Compound, Case, Theory, Remark, top zone-centre optical mode [cm⁻¹], measured
tetragonal perovskite KNbO3, -1% [001] uniaxial strain, SevenNet-l3i5 (machine-learned potential), without LO-TO splitting, 611, "unstrained KNbO3 (orthorhombic perovskite, Amm2): highest zone-centre phonon = 600 cm⁻¹ (ceramic, 300 K, Raman)"